crystal; space group; system; functional; atomic volume [Å^3/atom]; expt.
YLuO₃; #156; -1.5% (0001) biaxial strain; PBE; 13.3; -
YTaO₄ (yttrium tantalate); #14; -; PBE; 12.7; YTaO4 (P2/c): volume 12.22 Å³/atom (diffraction)
wurtzite InN; P63mc; at 4.5 GPa; r2SCAN; 15.2; InN (P63mc) at ambient pressure: volume 15.39 Å³/atom (diffraction)
AlIn₃P₄; #215; -; PBEsol; 24.4; -
WMoO₆; #85; [100] axis strained uniaxially by -2%; PBEsol; 13.3; -
PtAg₃; #58; -; EAM (force field); 16.0; -
Au₄MgGe; #187; -; SevenNet-l3i5 (machine-learned potential); 18.2; -
alpha-tin monoxide; #129; -; rev-vdW-DF2; 17.9; volume 17.48 Å³/atom (diffraction)